Hf₂V₅Ni₃ (P2/m) by r2SCAN -> maximum local magnetic moment 1.18 μB, net magnetization 0.10 T, magnitude of the spin polarization at the Fermi level 6 %, E(lowest non-FM order) − E(FM) -14 meV per magnetic atom
Cu₃MoO₆ (C2/c) by r2SCAN -> maximum local magnetic moment 0.58 μB, net magnetization 0.00 T, E(lowest non-FM order) − E(FM) -54 meV per magnetic atom
Sr₂Cu₂IrO₅ (P2/m) by r2SCAN (remark: the magnetic order is undecided) -> maximum local magnetic moment 0.26 μB, net magnetization 0.08 T, magnitude of the spin polarization at the Fermi level 100 %, E(lowest non-FM order) − E(FM) 1 meV per magnetic atom
MgCdZnO₃ (P3m1) by r2SCAN -> maximum local magnetic moment 0.26 μB, net magnetization 0.01 T, magnitude of the spin polarization at the Fermi level 66 %, E(lowest non-FM order) − E(FM) 23 meV per magnetic atom
Co₂Ru₅ (R3̄m) by r2SCAN (remark: the magnetic order is undecided) -> maximum local magnetic moment 2.01 μB, net magnetization 0.46 T, magnitude of the spin polarization at the Fermi level 9 %, E(lowest non-FM order) − E(FM) 2 meV per magnetic atom
Ti₁₅CrAl₁₆ (P4/mmm) by r2SCAN -> maximum local magnetic moment 3.05 μB, net magnetization 0.01 T, magnitude of the spin polarization at the Fermi level 3 %, E(lowest non-FM order) − E(FM) 85.8 meV per magnetic atom
CoMnGaCrN4 (Pmn21) by r2SCAN -> maximum local magnetic moment 2.96 μB, net magnetization 0.41 T, magnitude of the spin polarization at the Fermi level 99 %
SrScCoRuAg (P21/m) by r2SCAN (remark: the magnetic order is undecided) -> maximum local magnetic moment 1.76 μB, net magnetization 0.16 T, magnitude of the spin polarization at the Fermi level 22 %, E(lowest non-FM order) − E(FM) 0.0 meV per magnetic atom
LiFePO4 (Pnma) by HSE06 -> maximum local magnetic moment 3.46 μB, net magnetization 0.00 T, E(lowest non-FM order) − E(FM) -13 meV per magnetic atom [measured: ordered moment 4.09 μB (olivine, orthorhombic, for Fe, quoted from earlier work), saturation moment per atom 0.6286 μB (orthorhombic olivine, single crystal, in a saturating field, 5 K, pulsed-field magnetization)]
FePtGa (P6₃/mmc) by r2SCAN -> maximum local magnetic moment 3.17 μB, net magnetization 0.85 T, magnitude of the spin polarization at the Fermi level 47 %, E(lowest non-FM order) − E(FM) 39 meV per magnetic atom
LiMnSBr (Pmn2₁) by r2SCAN+U+rVV10 -> maximum local magnetic moment 4.29 μB, net magnetization 0.00 T, E(lowest non-FM order) − E(FM) -60 meV per magnetic atom
AcNiO₂ (P4/mmm) by r2SCAN -> maximum local magnetic moment 0.98 μB, net magnetization 0.00 T, magnitude of the spin polarization at the Fermi level 0.00 %, E(lowest non-FM order) − E(FM) -79 meV per magnetic atom
AgMnSbO₄F₂ (P1̄) by r2SCAN+U+rVV10 -> maximum local magnetic moment 2.55 μB, net magnetization 0.00 T, E(lowest non-FM order) − E(FM) -1 meV per magnetic atom
Nb₂MnH₂ (P3̄) by r2SCAN+rVV10 -> maximum local magnetic moment 4.06 μB, net magnetization 0.26 T, magnitude of the spin polarization at the Fermi level 18 %, E(lowest non-FM order) − E(FM) -139 meV per magnetic atom
Mn₂SnGe (Imm2) by r2SCAN -> maximum local magnetic moment 3.49 μB, net magnetization 0.00 T, magnitude of the spin polarization at the Fermi level 0.00 %, E(lowest non-FM order) − E(FM) -43 meV per magnetic atom
FeNi2Au (P4/mmm) by r2SCAN -> maximum local magnetic moment 3.35 μB, net magnetization 1.09 T, magnitude of the spin polarization at the Fermi level 61 %, E(lowest non-FM order) − E(FM) 28 meV per magnetic atom
CuMoO4 (C2/c) by r2SCAN+U -> maximum local magnetic moment 0.71 μB, net magnetization 0.12 T, E(lowest non-FM order) − E(FM) 1 meV per magnetic atom
La₂VTe₅ (P1) by r2SCAN+rVV10 (remark: the magnetic order is undecided) -> maximum local magnetic moment 2.34 μB, net magnetization 0.08 T, magnitude of the spin polarization at the Fermi level 28 %, E(lowest non-FM order) − E(FM) -24 meV per magnetic atom
CoGaNbS₄ (P2/m) by r2SCAN+rVV10 -> maximum local magnetic moment 2.01 μB, net magnetization 0.01 T, magnitude of the spin polarization at the Fermi level 0.00 %, E(lowest non-FM order) − E(FM) -70 meV per magnetic atom
La₃Nb₂Ge₂ (P4/nmm) by r2SCAN (remark: the magnetic order is undecided) -> maximum local magnetic moment 0.23 μB, net magnetization 0.08 T, magnitude of the spin polarization at the Fermi level 35 %, E(lowest non-FM order) − E(FM) 0.0 meV per magnetic atom
Li4NbO5 (P-1) by HSE06 (remark: the magnetic order is undecided) -> maximum local magnetic moment 0.66 μB, E(lowest non-FM order) − E(FM) 0.0 meV per magnetic atom
BiRuO₄ (C2/c) by HSE06 -> maximum local magnetic moment 1.51 μB, net magnetization 0.00 T
Cu₃AlO₆ (Pmma) by r2SCAN (remark: the magnetic order is undecided) -> maximum local magnetic moment 0.71 μB, magnitude of the spin polarization at the Fermi level 31 %
MnVBO₄ (Pnma) by HSE06 (remark: the magnetic order is undecided) -> maximum local magnetic moment 4.14 μB, net magnetization 0.00 T, E(lowest non-FM order) − E(FM) -42 meV per magnetic atom
Sn₂VO₆ (Pnnm) by r2SCAN+U+rVV10 (remark: the magnetic order is undecided) -> maximum local magnetic moment 0.83 μB, net magnetization 0.12 T, E(lowest non-FM order) − E(FM) 0.0 meV per magnetic atom
Heusler-type trimanganese silicide by r2SCAN -> maximum local magnetic moment 3.08 μB, net magnetization 0.26 T, magnitude of the spin polarization at the Fermi level 100 %, E(lowest non-FM order) − E(FM) -124 meV per magnetic atom [measured: ordered moment 0.19 μB (DO3, for Mn, A,C site)]
Ti₃MnC (P4/nmm) by r2SCAN -> maximum local magnetic moment 2.64 μB, net magnetization 0.00 T, magnitude of the spin polarization at the Fermi level 0.00 %, E(lowest non-FM order) − E(FM) -267.4 meV per magnetic atom
Mg2HfV (P4/nmm) by r2SCAN -> maximum local magnetic moment 1.76 μB, net magnetization 0.00 T, magnitude of the spin polarization at the Fermi level 0.00 %
CaMn2GeN4 (P1) by r2SCAN -> maximum local magnetic moment 3.57 μB, E(lowest non-FM order) − E(FM) -122 meV per magnetic atom
CuCl2 (I-42d) by r2SCAN+U -> maximum local magnetic moment 0.58 μB, net magnetization 0.00 T, E(lowest non-FM order) − E(FM) -22 meV per magnetic atom [measured: CuCl2 (C2/m): ordered moment 0.5 μB (for Cu, at 2 K, by neutron diffraction, on a powder)]
Co₅SiP₂ (P4/nmm) by r2SCAN+rVV10 (remark: the magnetic order is undecided) -> maximum local magnetic moment 0.37 μB, net magnetization 0.01 T, magnitude of the spin polarization at the Fermi level 5 %, E(lowest non-FM order) − E(FM) -3 meV per magnetic atom
TiCr₂Ir₃ (P4/mmm) by r2SCAN -> maximum local magnetic moment 2.89 μB, net magnetization 0.47 T, magnitude of the spin polarization at the Fermi level 7 %, E(lowest non-FM order) − E(FM) -91 meV per magnetic atom